Formula; Symmetry; Case; Theory; Remark; Result; experiment
monoclinic Ti₂WCu₄Al; P2₁/m; -; PET-OMat-S (machine-learned potential); without LO-TO splitting; highest Γ-point phonon frequency 316 cm⁻¹; -
monoclinic RhSeI; P2₁/m; -; PBEsol+DMFT; -; "maximum dynamically screened moment of a d shell in the paramagnetic state 0.000 μ_B; maximum instantaneous local moment of a d shell 1.160 μ_B"; -
MnNi2Al3; P4/mmm; -; LDA; -; "density of states within about 0.2 eV of the Fermi energy 0.458 states/eV per atom; electron spin polarization in an energy window around E_F -13.95 %; largest single-site spin moment (m_max) 2.281 μ_B"; -
monoclinic WV₃Se₈; Cm; 2D sheet, 1 layer; HSE06+D3(BJ); -; ionisation energy 5.97 eV; -
hexagonal CaAs; P-62m; (10-10) face, 4.5 Å film; PBEsol; -; EA 2.76 eV; -
PtAg3; R-3m; -; r²SCAN; -; ΔH_f -0.04 eV per atom; -
triclinic lithium cadmium borate; P-1; (1 1 0) face, 13.1 Å film; GAM; -; EA 2.52 eV; -
monoclinic Sr₂Zr₃O₈; C2/m; substitutional hydrogen on the oxygen site (H_O) (site 1 of 3), 1 in 16; DD-r2SCANH; -; "calculated width of the largest electronic gap close to E_F 4.553 eV; calculated E_gap (HOMO-LUMO) 1.950 eV; net magnetic moment of the simulation cell (spin only) 1 μ_B; largest single-site spin moment (m_max) 0.242 μ_B"; -
MgHg3Zn2S6; Cm; Al substituting for Zn (site 1 of 2), 1 in 6; HSE06; -; "calculated width of the largest electronic gap close to E_F 1.616 eV; calculated E_gap (HOMO-LUMO) 0.000 eV"; -
hexagonal plutonium(III) chloride; P6₃/m; (0001) face, 8.3 Å film; MS0; doubtful: it includes the strain energy of another functional's geometry; surface energy γ 0.04 J m⁻²; -
tetragonal La₂MnRh₃Sb₄; P-4m2; neutral antimony on the rhodium site (Sb_Rh) (4-fold site), 30-atom cell, from the pure elements; PET-OMat-S (machine-learned potential); -; defect formation enthalpy ΔH_f 1.88 eV; -
orthorhombic yttrium orthotantalate; Pmn2₁; (1 0 0) face, 5.3 Å film; r²SCAN; -; calculated E_g^dir 3.684 eV; bulk YTaO4 (C2/c): band gap 5.0 eV (transmittance)
tetragonal NiCu₅Al₂; P4/mmm; -; BLYP; -; density of states within about 0.4 eV of the Fermi energy 0.363 states/eV per atom; -
GeP; -; sheet; TASK; -; EA 4.06 eV; -
monoclinic Sr₂Ag₂Ge; C2/c; -; r²SCAN; -; "a-axis lattice constant 10.25 Å; cell parameter along the b axis 6.000 Å; cell length c 8.677 Å; crystal density 5.968 g/cc; mean nearest-neighbor separation 2.968 Å; β angle of the conventional unit cell 104.7 degrees"; -
CsClF6; R-3; -; LDA; -; electron effective mass 2.52 mₑ; -
tetragonal ordered PbS₀.₂Se₀.₈; I4/m; -; r²SCAN; -; electron effective mass 0.15 mₑ; -
tetragonal Ti₂Co₂Al; P4/mbm; (1 0 0) face, 10.1 Å film; MACE-MPA-0 (machine-learned potential); -; surface energy γ 2.20 J m⁻²; -
orthorhombic SrIrIn₂; Cmcm; (0 0 1) face, 12.1 Å film; r²SCAN; -; E_vac − E_F 3.82 eV; -
Zr6B2CS3; P-1; -; PBEsol; -; density of states within about 0.4 eV of the Fermi energy 0.335 states/eV per atom; -
lithium niobate-type zinc metagermanate; -; substitutional gallium on the zinc site (Ga_Zn), 1 in 8; r²SCAN; -; energy of substitution 0.70 eV; -
monoclinic ordered Si₀.₅Ge₈.₅C; Pm; far pair; r²SCAN; -; "density of states within about 0.4 eV of the Fermi energy 0.069 states/eV per atom; pairwise interaction energy ΔE_int (positive = repulsive) 0.003 eV"; -
cubic ScCu₄Al; F-43m; -; PBEsol; -; density of states within about 0.4 eV of the Fermi energy 0.280 states/eV per atom; -
hexagonal Ta₄GaC₃; P6₃/mmc; substitutional silicon on the gallium site (Si_Ga), 16.7% Si; r2SCAN+D3(BJ); -; density of states within about 0.4 eV of the Fermi energy 0.311 states/eV per atom; -
monoclinic K₂HOBr; P2₁/m; (1 0 0) face, 6.3 Å film; HSE06; -; surface energy γ 0.19 J m⁻²; -
Ir5Pt; Cmmm; (010) surface, 5.8 Å film; vdW-DF-cx; -; density of states within about 0.2 eV of the Fermi energy 1.331 states/eV per atom; -
NbCu2; P6/mmm; (11-20) surface, 10.6 Å film; r2SCAN+D3(BJ)-ATM; -; surface energy γ 2.66 J m⁻²; -
LiAlP2S6; C2/c; sheet, 2 layers; HSEsol; -; calculated E_g^dir 3.961 eV; -
hexagonal Ti₄AuSiN₂; P-6m2; substitutional germanium on the silicon site (Ge_Si), 1 in 4; r²SCAN; -; density of states within about 0.4 eV of the Fermi energy 0.489 states/eV per atom; -
orthorhombic BaPb₄Te₂S₃; Imm2; -; r²SCAN; -; V/N 31.3 A^3/atom; -
tetragonal Ca₂Pt₃InAl₄; P-4m2; neutral platinum vacancy (V_Pt) (5-fold site), 30-atom cell, from the pure elements; r2SCAN+SOC; doubtful: it includes the strain energy of another functional's geometry; defect formation enthalpy ΔH_f 3.42 eV; -
monoclinic CuAlSTe; Cc; (0 1 0) face, 15.9 Å film; PBEsol+D3; -; ionisation energy 5.23 eV; -